DFT results

Calculations on B3Al2As4Sb [R3m] with r2SCAN yield a conduction-band effective mass of 0.23 m0. With r2SCAN, we obtain for Cd2STe [I-42d] an a-axis length of 6.216 Å, a length of lattice vector c of 12.39 Å, a density of 5.335 g cm⁻³ and an average nearest-neighbour interatomic distance of 2.629 Å. Calculations on PdSe (palladium monoselenide) [P4$_{2}$/mmc] with LDA yield an atomic volume of 20.8 Å^3/atom. As measured, PdSe (P42/mbc) has a volume of 19.50 Å³/atom (153 K, diffraction). With PBEsol, we obtain for Na$_{2}$MgZrS$_{4}$ [P2/m] a softest optical mode frequency at q = 0 (negative if unstable) of 77.47 cm⁻¹. With HSE06, we obtain for TiAuIn$_{2}$ [P4/mmm] (uniaxial [001] strain of -3.6%, laterally clamped) (remark: without LO-TO splitting) a top zone-centre optical mode of 249 cm⁻¹. Calculations on InBrI$_{2}$ [P$\bar{1}$] with r²SCAN+D3(BJ)+SOC yield an atomic volume of 42.3 Å^3/atom. Calculations on CoPt$_{3}$O$_{6}$ [Cmmm] with PBEsol+DMFT (remark: not the ground state) yield a largest long-lived d-shell local moment in the paramagnetic state of 2.912 μ_B and a largest equal-time local magnetic moment of any d shell of 2.930 μ_B. With LDA, we obtain for TiZr$_{4}$ [R$\bar{3}$m] an atomic volume of 20.1 Å^3/atom. Calculations on AgGa2Ge5 [Fmmm] with LDA yield a near-Fermi-level density of states (DOS, window half-width ≈ 0.2 eV) of 0.376 states/eV per atom. With PBEsol, we obtain for TiMoWAl [P4mm] a resistivity ρ at 300 K of 27.1 micro-ohm cm. With PET-OMAD-S+D3(BJ) (machine-learned potential), we obtain for tetragonal scheelite bismuth vanadium tetraoxide [I4$_{1}$/a] an atomic volume of 12.3 Å^3/atom. Measurements on BiVO4 (Pbcn) find a volume of 13.51 Å³/atom (diffraction). With GW (G0W0@PBEsol), we obtain for Pd (palladium) (uniaxial strain ε = +1.6% along [111]) a calculated bandgap energy of 0.00 eV. As measured, unstrained Pd (Fm-3m) has a band gap of 0 eV (a metal, no gap).